Computed values

crystal & space group & system & theory & remark & result & lab value \\
\hline
Cu4CdSi2S7 & C2 & - & HSE06 & - & calculated E_gap 2.46 eV & - \\
NbMnIn & P63/mmc & - & r2SCAN & - & K_0 111 GPa & - \\
Nb2CoIr & Pmn21 & biaxially strained by -4.5% in the (010) plane & PET-MAD-S 1.6 (machine-learned potential) & doubtful: it relaxed to a cell whose proportions differ from the given one's by over 8% & cell volume per atom 15.5 Å³/atom & - \\
MgHgZn8Se6Te4 & C2 & - & SOGGA & - & formation energy -0.50 eV/atom & - \\
HfCuIn & P-62m & - & HSE06 & - & DOS within ~0.2 eV of E_F 0.224 states/eV per atom & - \\
Sc2Rh4ZnGe & R-3m & - & PET-OMat-S (machine-learned potential) & - & formation energy -0.85 eV/atom & - \\
LaGdBiO2 & P4/mmm & - & MACE-MPA-0 (machine-learned potential) & without LO-TO splitting & highest Γ-point phonon frequency 458 cm-1 & - \\
Fe3Cu & Fm-3m & - & MACE-MPA-0 (machine-learned potential) & - & cell volume per atom 11.8 Å³/atom & - \\
CoIr2In3 & P-3m1 & on the lattice of CoNi2In3 & rVV10 & - & DOS within ~0.2 eV of E_F 0.445 states/eV per atom; spin polarization P close to the Fermi level 39.86 %; maximum site-projected spin moment 0.816 μB; magnetocrystalline anisotropy per atom (positive favours an easy axis over an easy plane) 0.018 meV atom⁻¹; volumetric magnetocrystalline anisotropy K_mc (positive for easy axis, negative for easy plane) 0.183 MJ/m³; element-resolved orbital moment for the most magnetic element 0.029 μB & - \\
NaYO2 & I41/amd & - & PBEsol & - & cell volume per atom 13.4 Å³/atom & NaYO2 (C2/c): volume = 13.62 Å³/atom (diffraction) \\
PdTe6Br2 & P-1 & - & HSE06 & - & calculated E_gap 0.00 eV & - \\
Na3TeF & Pm-3m & - & LMBJ & - & hole effective mass m_h* harmonically averaged over directions 1.162 m_0 & - \\
Co4AsP3Te4 & Cm & - & r2SCAN & - & mean bond length between the Te site and its 4 nearest neighbours 2.526 Å & - \\
YWO4 & Cmmm & biaxially strained by +3% in the (010) plane & r2SCAN & - & cell length a 7.011 Å; cell parameter along the b axis 6.852 Å; lattice parameter c 3.404 Å; density ρ 6.839 g/cm³; mean nearest-neighbour distance 2.024 Å; min. W–1NN distance 1.918 Å & - \\
Pb2SnZnS4 & Pm & under 4 GPa & LDA & - & calculated minimum direct band gap 1.160 eV & - \\
BaZnInGa2 & Imm2 & - & PBEsol+D3(BJ) & - & DOS within ~0.2 eV of E_F 0.339 states/eV per atom & - \\
GdI3 & - & isolated sheet & PBEsol+U & - & EA 4.03 eV & - \\
MnTe5F & P-1 & - & HSE06 & doubtful: it includes the strain energy of another functional's geometry & formation energy -0.53 eV/atom & - \\
ScIrCo2 & P4/mmm & on the lattice of ScIrRh2 & v2-sregTM & - & DOS within ~0.2 eV of E_F 0.865 states/eV per atom; mean carrier speed at the Fermi energy 3.131 10⁵ m/s; spin polarization P close to the Fermi level -55.64 %; maximum site-projected spin moment 1.712 μB & - \\
MgZnLa2In2 & Cmme & - & PBEsol & doubtful: it relaxed to a cell whose proportions differ from the given one's by over 8% & cell volume per atom 26.6 Å³/atom & - \\
Si4Se5S & C2/m & - & PBEsol & - & cell volume per atom 19.9 Å³/atom & - \\
NbSn2S6 & C2/m & -1.5% uniaxial strain along [001] & rev-vdW-DF2 & - & cell volume per atom 22.0 Å³/atom & - \\
Be2Ge & Fm-3m & - & PBEsol & - & cell volume per atom 12.6 Å³/atom & - \\
Mn3Ga & P63/mmc & under 2 GPa & PBEsol+DMFT & not the ground state & max. long-lived d moment (PM state) 1.417 μB; largest instantaneous d-electron local moment 2.389 μB; ratio of the quasiparticle effective mass to the band mass 3.221 & - \\